First-principles data

Within DFT (PBEsol), trigonal CuAgIrRu (space group P3m1) is found to have a C13 of 123.0 GPa, a C33 of 332.1 GPa, a C44 of 51.76 GPa, a direction-averaged ωp of 6.183 eV, an in-plane Drude plasma frequency of 6.688 eV and a ħω_p,c of 5.022 eV. Within DFT (PBEsol), hcp magnesium (space group P6_3/mmc) is found to have an elastic Debye temperature θD of 394.2 K. In experiments on it, the Debye temperature is 400 K (compiled low-temperature limit). Within PET-OMat-S (machine-learned potential), fluorite-type PtAl2 (space group Fm-3m) (at 3 GPa) (remark: without LO-TO splitting) is found to have a top zone-centre optical mode of 283 1/cm. orthorhombic PtZrSi (space group Pnma) was studied in DFT (PBEsol), where its polycrystalline shear modulus in the Voigt-Reuss-Hill approximation equals 110.5 GPa, its E_Hill equals 280.0 GPa, its VRH Poisson's ratio equals 0.267, its speed of sound (longitudinal, polycrystalline) equals 5.664 km s⁻¹, its shear sound speed (polycrystalline) equals 3.195 km s⁻¹ and its elastic Debye temperature θD equals 419.3 K. Within LAK, tetragonal Ru2LaSi2 (space group I4/mmm) (remark: doubtful: it includes the strain energy of another functional's geometry) is found to have an enthalpy of formation of -0.91 eV atom⁻¹. Within DFT (PBE), tetragonal ZrMoN2 (space group P4/nmm) is found to have a calculated band-gap energy of 0.00 eV. Within DFT (PBEsol), rock-salt CaSe (space group Fm-3m) (-2% biaxial strain in the (001) plane) is found to have a hole effective mass mh* harmonically averaged over directions of 0.367 m_0, a total energy per atom referenced to zero strain of 9.168 meV per atom and an average in-plane stress (tensile positive) of -3.005 GPa. rock salt tin(II) telluride was studied in PET-OMAD-S (machine-learned potential), where its polycrystalline shear modulus in the Voigt-Reuss-Hill approximation equals 21.67 GPa, its E_Hill equals 55.76 GPa, its C11 equals 123.2 GPa, its C12 equals 3.70 GPa, its C44 equals 9.21 GPa and its VRH Poisson's ratio equals 0.286. When SnTe (Fm-3m) is measured, the shear modulus is 20.8 GPa (isotropic average of measured elastic constants), the Young's modulus is 51.2 GPa (ultrasonic pulse echo), the C11 is 112.5 GPa (298 K), the C12 is 7.5 GPa (298 K), the C44 is 11.72 GPa (298 K) and the Poisson's ratio is 0.267 (isotropic average of measured elastic constants). c-boron nitride (+1% biaxial strain in the (111) plane) was studied in r2SCAN meta-GGA, where its CBM effective mass equals 0.38 m_0. Within HSE06@PBE, tetragonal Al3NAs2 (space group I-4m2) is found to have a calculated band-gap energy of 1.04 eV. Within MS2, cesium silver antimony chloride double perovskite (space group Fm-3m) is found to have a CBM effective mass of 0.36 m_0. rhombohedral AlScN2 (space group R-3m) was studied in DFT (PBEsol), where its calculated lowest direct band-gap energy E_dir equals 2.482 eV.